Calculated properties

zirconium selenide (Zr₂Se₃) [C2/m] by r2SCAN => interband contribution to ε2 at 3 eV 4.2, interband contribution to ε2 at 5 eV 8.6
ScHf2TiN4 [P2/m] by r2SCAN => heat of formation -1.99 eV atom⁻¹
Ag-Ga compound Ag₃Ga [Pmmn] by r2SCAN => real permittivity ε′ at 633 nm -14, dielectric loss factor ε″ at 633 nm wavelength 8.5
Y₂Ba₃O₅F₂ [I4/mmm] by r2SCAN => G 37.8 GPa, Young's modulus E 99.6 GPa, Poisson ratio (ν) 0.32, density 5.40 g/cm^3, bulk modulus (K) 92.0 GPa, universal anisotropy index A^U 0.38
strontium magnesium phosphide (SrMg₂P₂) [P3̄m1] by r²SCAN shifted to the HSE06 gap => n(0) 2.60, electronic dielectric constant 6.75, RI at 589 nm 2.85, optical birefringence (λ → ∞) 0.037, birefringence at 589 nm 0.045, direct absorption edge (α = 1 μm⁻¹) 2.99 eV
UGeO₄ [I4₁/amd] by r²SCAN+U => V/N 13.7 Å3/atom; vs measured: UGeO4 (I41/a): volume = 12.09 Å³/atom (diffraction)
silver mercury indium telluride (Ag₃Hg₂In₃Te₈) [P4̄] by HSE06 => calculated bandgap 0.69 eV
Mg-Hf-Pt compound Mg₃HfPt₁₂ [P4/mmm] by r2SCAN => interband ε2 averaged over 800–2500 nm 38
Ba-Ag-Au compound BaAg₆Au₆ [Immm] by r2SCAN => ρλ along the worst axis 19.6 ×10⁻¹⁶ Ω m²
vanadium tungsten manganese boride (VW₂MnB₄) [Pmm2] by r²SCAN + SOC => MAE/V 1.48 MJ/m³, anisotropy energy E_ani 0.71 meV per magnetic atom, anisotropy field Ba 9.2 T, hardness parameter κ 3.36, upper bound on (BH)_max 33 kJ/m³, spin magnetization μ₀M 0.41 T
Sr-Zn-Sn compound SrZnSn [P6₃/mmc] by r2SCAN => principal EFG component Vzz at the Sr site -0.18 ×10²¹ V/m², EFG asymmetry parameter η at the Sr site 0.00, magnitude of the Sr quadrupole coupling constant 1.31 MHz, highest zero-field quadrupole resonance frequency of the Sr nuclei 0.218 MHz, principal EFG component Vzz at the Zn site 9.98 ×10²¹ V/m², EFG asymmetry parameter η at the Zn site 0.00
Y-Ni-Cu-Ga compound Y₂NiCu₄Ga₃ [P4̄m2] by r2SCAN => Cu–Ga nearest-neighbor distance 2.38 Å, Ni–Cu nearest-neighbor distance 2.41 Å, Y–Cu nearest-neighbor distance 3.07 Å
lithium cerium sulfide (LiCe₅S₈) [I4̄] by r2SCAN => average electron effective mass 18.00 mₑ
BaSrZrSnO6 [F-43m] by r²SCAN shifted to the HSE06 gap => direct absorption edge (α = 10 μm⁻¹) 6.63 eV, α at 589 nm (direct transitions only) 0.00 per μm, limiting efficiency of a 0.5-micrometre-thick solar cell based on the direct absorption spectrum 0.0 %
Cr-Ni-Al compound CrNi₁₄Al [P4/mmm] by r2SCAN => Cr 3d PDOS per atom integrated over occupied states 5.0, band center ε_3d − EF of occupied Cr states -2.60 eV, Ni 3d PDOS per atom integrated over occupied states 8.8, band center ε_3d − EF of occupied Ni states -2.28 eV, Al 3p PDOS per atom integrated over occupied states 2.6, band center ε_3p − EF of occupied Al states -4.40 eV
C₇H₁₁N₃O₅ [P2₁] by r²SCAN+rVV10 => formation energy relative to the convex hull 220 meV/atom, cohesive energy Ec 4.63 eV atom⁻¹, density 1.67 g/cm^3
Sn4SbTe3 [I4/mmm] by r²SCAN+rVV10 => interband contribution to ε2 at 0.5 eV 57, interband contribution to ε2 at 0.75 eV 31, interband contribution to ε2 at 1 eV 34, interband contribution to ε2 at 1.25 eV 66, interband contribution to ε2 at 1.5 eV 68, interband contribution to ε2 at 2 eV 36
ZnS₂O₇ [P1̄] by r2SCAN => stiffness coefficient c24 -2.1 GPa, stiffness coefficient c25 -0.6 GPa, stiffness coefficient c26 -12.8 GPa, stiffness coefficient c34 -3.4 GPa, stiffness coefficient c35 -6.0 GPa, stiffness coefficient c36 -16.2 GPa
silver copper bromide (Ag₂CuBr₃) [P3m1] by r²SCAN+rVV10 => V/N 26.5 Å3/atom
Hf-Zr-Pt compound HfZr₂Pt [P4/mmm] by r2SCAN => plasma frequency ωp 4.13 eV, rms band velocity at the Fermi level 3.81 ×10⁵ m/s, bulk resistivity × electron mean free path 11.9 ×10⁻¹⁶ Ω m², lowest free-carrier plasma energy 3.30 eV, Drude plasma energy (maximum over directions) 4.49 eV, resistivity–mean free path product along the best axis 10.2 ×10⁻¹⁶ Ω m²
Sc-In-Ga compound Sc₈InGa₂ [Immm] by r2SCAN => plasma frequency ωp 1.18 eV, rms band velocity at the Fermi level 1.46 ×10⁵ m/s, bulk resistivity × electron mean free path 58.1 ×10⁻¹⁶ Ω m², lowest free-carrier plasma energy 0.89 eV, Drude plasma energy (maximum over directions) 1.34 eV, resistivity–mean free path product along the best axis 46.0 ×10⁻¹⁶ Ω m²
potassium silicide (KSi) [I4₁/acd] by r2SCAN => mn* parallel to the (001) plane 0.41 mₑ, electron effective mass along [001] 0.43 mₑ
Hf-Ru-Al compound Hf₄Ru₅Al [P4/mmm] by r2SCAN => R at λ = 450 nm 46 %, R at λ = 550 nm 48 %, R at λ = 633 nm 51 %, R at λ = 650 nm 52 %
magnesium aluminum oxide (MgAl₂O₄) [R3m] by r2SCAN => Al–O nearest-neighbor distance 1.82 Å, Mg–O nearest-neighbor distance 1.91 Å